Computed values

Crystal  Space group  Case  Method  Cell volume per atom [Å³/atom]  measured
CuAu-ordered InGaSb2  P-4m2  +2% uniaxial strain along [110]  DFT-PBEsol  31.8  -
tetragonal MoMn  P4/mmm  -  PET-OMat-S (machine-learned potential)  13.4  -
trigonal Ga₃AlAs₂Bi₂  P3m1  -  PET-MAD-S 1.6 (machine-learned potential)  27.3  -
rock-salt PbTe  Fm3̄m  -  GFN1-xTB (tight binding)  30.2  volume 33.60 Å³/atom (diffraction)